## LiBiZr2Se6 [Pmm2], at 1 GPa
DFT (PBEsol) results
lattice constant a: 5.112 Å
lattice constant b: 10.28 Å
lattice constant c: 5.282 Å
density: 5.217 g/cm³
mean distance to the nearest neighbour: 2.574 Å
shortest distance from Bi to its first shell of neighbours: 2.784 Å

## KLiH2O2 [Amm2, orthorhombic], under 6 GPa
DFT (PBE) results
lattice constant a: 3.528 Å
lattice constant b: 3.691 Å
lattice constant c: 9.830 Å
density: 2.077 g/cm³
mean distance to the nearest neighbour: 1.344 Å

## Ge3Cl8 [P21/c, monoclinic], uniaxial [010] strain of -1.6%
rev-vdW-DF2 results
lattice constant a: 6.919 Å
lattice constant b: 6.180 Å
lattice constant c: 13.29 Å
density: 3.142 g/cm³
mean distance to the nearest neighbour: 2.368 Å
shortest distance from Ge to its first shell of neighbours: 2.266 Å

## LaRu3Si2 [P6/mmm]
DFT (PBE) results
lattice constant a: 5.689 Å
lattice constant c: 3.610 Å
density: 8.177 g/cm³
mean distance to the nearest neighbour: 2.581 Å
measured: a = 5.676, c = 3.558 Å (powder XRD at room temperature)

## MnSnSe3 [R3, rhombohedral]
DFT (PBE) results
lattice constant a: 6.776 Å
lattice constant c: 18.71 Å
density: 5.499 g/cm³
mean distance to the nearest neighbour: 2.589 Å
shortest distance from Sn to its first shell of neighbours: 2.799 Å
longest distance from Sn to its first shell of neighbours: 2.871 Å

## ThCo3 [R-3m], +1% biaxial strain in the (0001) plane
DFT (PBEsol) results
lattice constant a: 4.938 Å
lattice constant c: 24.27 Å
density: 11.92 g/cm³
mean distance to the nearest neighbour: 2.522 Å
shortest distance from Th to its first shell of neighbours: 2.844 Å
longest distance from Th to its first shell of neighbours: 3.353 Å
measured: unstrained ThCo3 (PuNi3 type, R-3m): a = 5.038, c = 24.64 Å

## Mg2HfGeO6 [R3, rhombohedral]
DFT (PBE) results
lattice constant a: 5.196 Å
lattice constant c: 14.01 Å
density: 6.020 g/cm³
mean distance to the nearest neighbour: 1.981 Å
shortest distance from Hf to its first shell of neighbours: 2.040 Å
longest distance from Hf to its first shell of neighbours: 2.177 Å

## TaVC2 [P-6m2, hexagonal]
DFT (PBE) results
lattice constant a: 3.037 Å
lattice constant c: 5.066 Å
density: 10.50 g/cm³
mean distance to the nearest neighbour: 2.137 Å
shortest distance from Ta to its first shell of neighbours: 2.220 Å
longest distance from Ta to its first shell of neighbours: 2.220 Å

## Ti3Ir3GeSi2 [P-6, hexagonal], biaxial ε∥ = +2%, (0001) plane
DFT (PBEsol) results
lattice constant a: 6.456 Å
lattice constant c: 3.691 Å
density: 10.58 g/cm³
mean distance to the nearest neighbour: 2.515 Å
shortest distance from Si to its first shell of neighbours: 2.437 Å
longest distance from Si to its first shell of neighbours: 2.694 Å

## NaLaTi2O6 [P4/mmm, tetragonal], under 12 GPa
DFT (PBE) results
lattice constant a: 3.813 Å
lattice constant c: 7.728 Å
density: 5.227 g/cm³
mean distance to the nearest neighbour: 2.056 Å
mean distance from the Ti site to its 6 nearest neighbours: 1.922 Å

## CaMnB3O7 [Cmme, orthorhombic]
PBE+U results
lattice constant a: 8.078 Å
lattice constant b: 11.85 Å
lattice constant c: 4.602 Å

## rocksalt YSe
DFT (PBEsol) results
lattice constant a: 5.692 Å
density: 6.047 g/cm³
mean distance to the nearest neighbour: 2.846 Å
shortest distance from Y to its first shell of neighbours: 2.846 Å
longest distance from Y to its first shell of neighbours: 2.846 Å
measured: a = 5.711 Å (NaCl type, 298 K)

## NbWSe2Te2 [P-6m2]
rev-vdW-DF2 results
lattice constant a: 3.494 Å
lattice constant c: 13.32 Å
density: 8.139 g/cm³
mean distance to the nearest neighbour: 2.674 Å
shortest distance from Te to its first shell of neighbours: 2.731 Å
longest distance from Te to its first shell of neighbours: 2.731 Å

## Se [P3121, trigonal]
PBE+D3(BJ) results
lattice constant a: 4.040 Å
lattice constant c: 5.135 Å
density: 5.420 g/cm³
mean distance to the nearest neighbour: 2.445 Å
shortest distance from Se to its first shell of neighbours: 2.445 Å
longest distance from Se to its first shell of neighbours: 2.445 Å
measured: a = 4.36, c = 4.96 Å (γ), density = 4.81 g/cm³ (gray (metallic), hexagonal, 293 K)

## RuCo2NiSi8 [Cmmm, orthorhombic], biaxial ε∥ = +1%, (001) plane
DFT (PBEsol) results
lattice constant a: 7.688 Å
lattice constant b: 11.11 Å
lattice constant c: 3.752 Å
density: 5.205 g/cm³
mean distance to the nearest neighbour: 2.324 Å
shortest distance from Co to its first shell of neighbours: 2.298 Å

## Ge4SSe7 [C2, monoclinic], biaxial ε∥ = +1.5%, (010) plane
DFT (r2SCAN) results
lattice constant a: 11.27 Å
lattice constant b: 5.908 Å
lattice constant c: 11.37 Å
density: 4.275 g/cm³
mean distance to the nearest neighbour: 2.342 Å
shortest distance from S to its first shell of neighbours: 2.251 Å